DFT results

According to Boltzmann equation in the hybrid HSE06, Al1 Fe1 O3 (space group R3c, No. 161) (temperature: 300) (remark: without scattering by spins) has a HSE06 lattice thermal conductivity κ_lat at 300 K, averaged over x, y and z of 16.9 W/m·K, a lowest directional lattice thermal conductivity at 300 K from the Boltzmann transport equation with HSE06 of 16.35 W/m·K and a ratio of κL along the most conductive direction to that along the least conductive at 300 K (Boltzmann transport, HSE06) of 1.09.
At the Boltzmann equation in r2SCAN+U level, Cs2 Hf1 In1 O12 V3 (space group P213, No. 198) (temperature: 300) shows a directionally averaged κL at 300 K (BTE, r2SCAN+U) of 1.07 W/m·K, a minimum over directions of the lattice thermal conductivity κl at 300 K from Boltzmann transport using r2SCAN with a Hubbard U correction of 1.07 W/m·K, a κ_lat anisotropy ratio (max/min) at 300 K from BTE calculations using r2SCAN with a Hubbard U correction of 1.00 and a mode-averaged phonon linewidth normalized by frequency at 300 K in r2SCAN with a Hubbard U correction of 4.5 %.
At the GGA-PBEsol level, Al2 Zr3 (space group P42/mnm, No. 136) shows a logarithmic average phonon frequency ω_log of 9.7 meV, a London penetration depth λL in the clean limit of 109 nm, a ξ0 (clean limit) of 19 nm, a Fermi-surface variation of the superconducting energy gap Δ of 78 % and an electron–phonon coupling constant times mean square phonon energy of 187 meV².
According to r²SCAN, Cs2LiVO4 (space group Cmc21) has an atomic volume of 18.9 Å³ per atom. In experiments on Cs2LiVO4 (Cmc21), the volume is 19.02 Å³/atom (diffraction).
At the r2SCAN+U level, Fe3 Ge2 O8 (space group Pnnm, No. 58) shows a crystallographic density Dx of 4.82 g/cc and an E_compound − E_competing phases of 64 meV per atom.
According to r2SCAN+rVV10, TlCu3In6SiTe13 (space group P1) (temperature: 300) has a lattice thermal conductivity along the most conductive direction at 300 K (BTE, r2SCAN) of 0.38 W/m·K, a mean κ_lat at 300 K with no phonon–isotope scattering (r2SCAN phonon BTE) of 0.34 W/m·K, a Γ_4ph/Γ_total of heat-carrying phonons at 300 K (r2SCAN, BTE) of 22.9 %, a r2SCAN BTE mean free path Λ50 at 50% thermal conductivity accumulation at 300 K of 16.3 nm, a phononic thermal conductivity κph parallel to the crystallographic a axis at 300 K from the BTE at the r2SCAN level of 0.35 W/m·K and a κ_lat,b (300 K, BTE, r2SCAN) of 0.37 W/m·K.
According to Boltzmann equation in PET-MAD, on a structure that the potential relaxed and DFT didn't, Cu1 Ga1 Ge2 P4 (space group P-42m, No. 111) (temperature: 300) has a wave-like tunneling fraction of κL at 300 K from the Boltzmann transport equation with a machine learning potential of 0.35 %, a four-phonon scattering fraction for heat-carrying phonons at 300 K (BTE, MLIP) of 14.3 %, a mean free path above which phonons carry half of the heat at 300 K (Boltzmann transport, machine-learned potential) of 365.0 nm, an aa component of the lattice thermal conductivity tensor at 300 K (phonon Boltzmann equation, ML interatomic potential) of 40.46 W/m·K, a lattice thermal conductivity κb at 300 K from BTE calculations with an ML potential of 40.46 W/m·K and a c-axis lattice thermal conductivity at 300 K from the Boltzmann transport equation with a machine-learned potential of 38.56 W/m·K.
According to r²SCAN, Bi3 Lu1 O13 Pb1 Si3 (space group P63, No. 173) has a ΔEf of -2.38 eV per atom.
At the GW (G0W0 from HSE06) level, Pb2SnO6 (space group Pnnm) (start: HSE06) shows a calculated electronic band gap of 1.46 eV.
According to perturbation theory (r2SCAN), Cu1 Ir4 Li3 Si4 Ti4 (space group P-43m, No. 215) (temperature: 900, bands: hse06, carriers: holes, doping: 19) has an ion-clamped dielectric constant passed to AMSET of 18.1.
At the r²SCAN level, Al1 O3 Rh1 (space group C2/m, No. 12) shows a K0 of 199 GPa.
At the r2SCAN+U level, Al1 B2 O6 Ti1 (space group R-3, No. 148) (temperature: 300) shows a four-phonon contribution to the total scattering rate of heat-carrying phonons at 300 K (BTE, r2SCAN+U) of 2.9 % and a mean free path at which the normalized cumulative κph reaches 0.5 at 300 K in r²SCAN+U BTE calculations of 40.6 nm.